compound  symmetry  functional  remark  enthalpy of formation [eV per atom]  observed
Ga3Al3P4N2  P3m1  r2SCAN+D4  -  -0.6  -
Mn2Fe5Pt3  P2/m  MACE-MPA-0 (machine-learned potential)  -  -0.1  -
P2S2Se  Immm  revTPSS  doubtful: it includes the strain energy of another functional's geometry  0.2  -
InB4N5  Imm2  LDA  -  -0.9  -
KCaClBr2  Cmcm  PET-MAD-S 1.6 (machine-learned potential)  -  -2.4  -
CGeSi3  Imm2  vdW-DF2  doubtful: it includes the strain energy of another functional's geometry  0.2  -
La2Pd6In  P-3m1  r²SCAN  -  -0.8  -
vanadium disilicide (VSi2)  Fm-3m  RPA@PBEsol  doubtful: it includes the strain energy of another functional's geometry  0.3  VSi2 (P6422): formation enthalpy -112.4 kJ/mol (powder, high-temperature calorimetry)